Calculated properties

## rhombohedral YOCl, S$_{\mathrm{Cl}}$, 1 out of 8
HSE06+D3(BJ) results
remark: doubtful: differences from other cells or methods may come from unequal k-meshes, smearings or other settings
highest spin magnetic moment among all atomic sites: 0.731 Bohr magnetons

## FrLiPo (space group P4/nmm)
DSH results
theoretical widest gap in the density of states around E$_F$: 2.492 eV
theoretical HOMO-LUMO gap: 2.492 eV

## tetragonal Ca$_4$PbTe$_5$ (space group I4/mmm)
PBEsol results
hole effective mass m$_h$* harmonically averaged over directions: 0.162 m_e
Voigt–Reuss–Hill shear modulus: 24.86 GPa
aggregate Young's modulus Y (VRH): 62.19 GPa
elastic tensor component C$_{11}$: 73.95 GPa
elastic tensor component C$_{12}$: 38.64 GPa

## rhombohedral CoNi$_4$ (space group R$\bar{3}$m), Vac$_{\mathrm{Co}}$ (q = 0), calculated in a cell of 35 atoms
r2SCAN results
DOS near E$_F$ (about ±0.4 eV): 1.108 states/eV per atom
spin polarisation of the electronic states near the Fermi level: -74.39 %
M$_{tot}$ per cell: 31.09 Bohr magnetons
highest spin magnetic moment among all atomic sites: 1.957 Bohr magnetons

## tetragonal PtNi$_8$ (space group I4/mmm), (101) surface plane, 12.8 Å slab
HSE06 results
remark: doubtful: the cells may be in different spin or electronic states, so their differences needn't come from the stated change
workfunction: 4.33 eV

## BaCaAg2As2 (space group P-3m1), Zn substituting for Ag, 1 in 8
r2SCAN results
substitution energy: 0.48 eV

## rhombohedral InAl$_3$P$_3$Sb (space group R3m), Vac$_{\mathrm{In}}$ (q = 0), calculated in a cell of 32 atoms
r2SCAN results
average outward displacement of the defect's nearest neighbors: -0.151 angstrom
maximum displacement of a host atom from its unrelaxed position: 0.232 angstrom

## NaAsS2 (space group C2/c), (001) surface, 8.2 Å film
r2SCAN results
theoretical smallest valence-to-conduction band gap at the same k-point: 1.259 eV
experiment: bulk NaAsS2 (P21/c): band gap 2.23 eV

## hexagonal V$_4$InAlC$_2$ (space group P$\bar{6}$m2), (11$\bar{2}$0) surface plane, 4.4 Å slab
HSEsol results
theoretical band gap: 0.00 eV

## 2H-CuAlO$_2$ (space group P6$_3$/mmc), Se$_{\mathrm{O}}$, 1 out of 16
WC results
remark: doubtful: it includes the strain energy of another functional's geometry
substitution energy: 5.61 eV

## tetragonal Ca$_5$Se$_4$Te (space group I4/m)
HSE06 results
remark: doubtful
CBM effective mass: 0.37 m_e

## Ir4Co (space group I4/m), (110) surface, 12.6 Å film
LDA results
remark: doubtful: it includes the strain energy of another functional's geometry
surface formation energy: 3.67 J m⁻²

## tetragonal ScPd$_5$Zn$_4$ (space group P4/mmm)
HISS results
DOS near E$_F$ (about ±0.2 eV): 0.258 states/eV per atom

## tetragonal TiTaNiAu (space group P4mm), (110) surface plane, 9.0 Å slab
HISS results
workfunction: 4.75 eV

## KTlCl2 (space group Fm-3m), (110) surface, 8.0 Å film
WC results
ionization energy: 5.61 eV

## monoclinic YLu$_3$W$_4$N$_{12}$ (space group C2)
optPBE-vdW results
hole effective mass m$_h$* harmonically averaged over directions: 0.914 m_e

## Fe3Si (space group P63/mmc), (0001) surface, 8.1 Å film
HSE06 results
remark: doubtful
workfunction: 4.77 eV

## orthorhombic Hf$_2$TaRh$_3$Zn$_6$ (space group Cmm2)
LDA results
DOS near E$_F$ (about ±0.4 eV): 0.538 states/eV per atom

## monoclinic K$_2$Li$_2$PbO$_4$ (space group C2/m)
r2SCAN results
remark: doubtful
hole effective mass m$_h$* harmonically averaged over directions: 2.930 m_e

## tetragonal Zn$_2$GaPN$_4$ (space group I$\bar{4}$), (100) surface plane, 11.1 Å slab
HSE06 results
theoretical smallest valence-to-conduction band gap at the same k-point: 1.950 eV

## rhombohedral Sc$_4$Rh$_2$NiGa (space group R$\bar{3}$m)
HSE06 results
DOS near E$_F$ (about ±0.4 eV): 0.436 states/eV per atom

## rock-salt HfC, Br$_{\mathrm{C}}$, 1 out of 16
vdW-DF3-opt1 results
remark: doubtful: it includes the strain energy of another functional's geometry
substitution energy: 2.38 eV

## tetragonal Ca$_5$Mg$_4$Y (space group P4/mmm), (101) surface plane, 15.2 Å slab
r2SCAN results
surface formation energy: 0.72 J m⁻²

## Ta3Au (space group P4/mmm), neutral Au vacancy, 32-atom cell
r2SCAN results
average outward displacement of the defect's nearest neighbors: -0.058 angstrom
maximum displacement of a host atom from its unrelaxed position: 0.091 angstrom